First-principles data

crystal  symmetry  system  measured  theory  remark  result
Pd-Co compound PdCo8  I4/mmm  -  -  HSEsol  -  computed electronic band gap 0.00 eV
B1 yttrium antimonide  -  -  volume = 29.28 Å³/atom (diffraction)  DFT-r2SCAN  -  volume 29.9 Å3/atom
Al2InP2N  I-4m2  -  -  DFT-PBEsol  -  enthalpy of formation -0.48 eV per atom
Ca2Ba2P2O  I4/mmm  -  -  DFT-r2SCAN  -  density 3.985 g/cc; mean nearest-neighbour (NN) spacing 2.697 Å; unit cell dimension a 4.646 Å; c lattice constant 16.71 Å; average nearest-neighbor distance at the 9-coordinate P site 3.265 Å
barium nickel sulfide (BaNiS3)  P6_3/mmc  -  -  DFT-r2SCAN  -  enthalpy of formation -1.13 eV per atom
AlGaAsSb  Pmm2  -1.5% (001) biaxial strain  -  DFT-PBEsol  -  softest optical mode frequency at q = 0 (negative if unstable) 61.40 cm^-1; mean phonon thermal conductivity κph at a temperature of 300 K 29.25 W/(m·K); direction-averaged lattice contribution to the thermal conductivity at 300 K with every element isotopically pure 29.71 W/(m·K)
wurtzite boron arsenide  -  +0.5% (10-10) biaxial strain  unstrained BAs (F-43m): smallest direct gap = 4.12 eV (298 K, ellipsometry)  DD-r2SCANH  -  computed minimum direct band gap 2.956 eV
GeSnSSe  Cm  -  -  SevenNet-0 (machine-learned potential)  doubtful: it relaxed to a cell whose proportions differ from the given one's by over 8%  volume 26.0 Å3/atom
Li2O  Pnma  -2.4% biaxial strain in the (001) plane  unstrained Li2O (Fm-3m): electronic permittivity = 2.68 (infrared reflectivity), refractive index = 1.644 (at 589.3 nm, 293 K)  r2SCAN+D3(BJ)-ATM  -  softest optical mode frequency at q = 0 (negative if unstable) 163.9 cm^-1; ε∞ (isotropic average) 2.859; isotropically averaged refractive index n(λ → ∞) 1.691
scandium gallium aluminum nitride (ScGa2AlN4)  Pmm2  uniaxial strain ∥ [100]: +3%  -  N12  -  volume 11.7 Å3/atom
copper indium antimonide (CuInSb)  Fmmm  -  -  MACE-MPA-0 (machine-learned potential)  -  Voigt–Reuss–Hill shear modulus 10.56 GPa; Hill-averaged Young's modulus 29.97 GPa; Poisson's ratio from the Hill-averaged bulk and shear moduli 0.419; longitudinal wave velocity of the polycrystalline aggregate 3.123 km/s; shear sound speed (polycrystalline) 1.167 km/s; Debye temperature ΘD from the average sound velocity 142.0 K
Ti-Ir-Pd-Cu compound TiIrPdCu  F-43m  -  -  DFT-PBEsol  -  mean density of states in a window of roughly ±0.2 eV centred on EF 0.324 states/eV per atom; average vF 3.917 10⁵ m/s; elastic constant C11 219.2 GPa; elastic constant C12 222.4 GPa; elastic constant C44 120.9 GPa
W2GeSi3  Cm  -  -  DFT-r2SCAN  -  mean density of states in a window of roughly ±0.2 eV centred on EF 0.080 states/eV per atom; free-carrier plasma energy averaged over all directions 2.682 eV; direction-averaged ρλ 51.36 10⁻¹⁶ Ω m²
La-Zr-Ir compound LaZr2Ir2  I4/mmm  pressure: 1 GPa  -  DFT-HSE06  -  mean density of states in a window of roughly ±0.2 eV centred on EF 0.620 states/eV per atom
Ti-Ta-W compound TiTaW2  Pmmm  -  -  DFT (LDA)  -  mean density of states in a window of roughly ±0.2 eV centred on EF 1.189 states/eV per atom; average vF 4.635 10⁵ m/s
SnO2 (stannic oxide)  C2/m  -  SnO2 (rutile, P42/mnm): highest zone-centre phonon = 782 cm⁻¹ (single crystal, B2g)  DFT-r2SCAN  without LO-TO splitting  top zone-centre optical mode 756 cm^-1
La2OCl  R-3m  -  -  LAK  -  volume 22.4 Å3/atom
Mg-Ru-Ga compound Mg2RuGa3  R-3m  -  -  HISS  -  volume 16.3 Å3/atom
HgMg3S4  R3m  -  -  HLE16  -  direction-averaged hole mass mh (harmonic mean) 0.728 m_e
Mo-Pt-Rh compound Mo2PtRh  I4/mmm  -  -  DFT-PBEsol  -  elastic constant C13 200.3 GPa; elastic constant C33 507.4 GPa; elastic constant C44 206.1 GPa; free-carrier plasma energy averaged over all directions 6.831 eV; free-carrier plasma energy in the ab plane 7.151 eV; Drude ħω_p (c-axis component) 6.141 eV
La-Sc-Rh-Zn compound La2ScRhZn2  I4/mmm  -  -  DFT-PBEsol  -  mean density of states in a window of roughly ±0.4 eV centred on EF 0.874 states/eV per atom; highest Γ-point phonon frequency of the simulation cell 184.4 cm^-1
yttrium scandium zirconium phosphide (Y2ScZrP4)  P2/m  -  -  DFT-r2SCAN  -  volume 20.6 Å3/atom
Ca-Cd compound Ca4Cd  P-1  -  -  DFT-r2SCAN  -  volume 37.1 Å3/atom
TaTiW8  P-1  -  -  DFT (LDA)  -  mean density of states in a window of roughly ±0.2 eV centred on EF 0.466 states/eV per atom
tantalum niobium carbide (Ta2NbC2)  C2/c  -  -  DFT-HSE06  doubtful: it includes the strain energy of another functional's geometry  enthalpy of formation -0.73 eV per atom
Ba-Ca-Au compound BaCaAu2  P4/mmm  -  -  HSE12s+SOC  -  volume 28.0 Å3/atom
Y4S3O4  Amm2  -  -  SevenNet-0+D3(BJ) (machine-learned potential)  -  incompressibility 102 GPa
GaAl3N4  P-43m  -1.5% biaxial strain in the (111) plane  Al0.75Ga0.25N (alloy, wurtzite, P63mc): band gap = 5.25 eV (film, 300 K, deep-UV photoluminescence)  B3LYP  -  computed minimum direct band gap 5.253 eV
PtS2Cl2  C2/m  +2.4% strain along [010], no Poisson relaxation  -  vdW-DF3-opt2  -  softest optical mode frequency at q = 0 (negative if unstable) 96.54 cm^-1
Ba2In2O5  P21/c  -  -  DFT (LDA)  -  electron band mass 0.41 m_e
Ag5Cu  Pmmm  -  -  DFT-PBEsol  -  incompressibility 125 GPa
barium aluminum gallium telluride (BaAlGaTe4)  P-42m  -  -  DFT (LDA)  doubtful  total (electronic + ionic) dielectric constant 11.8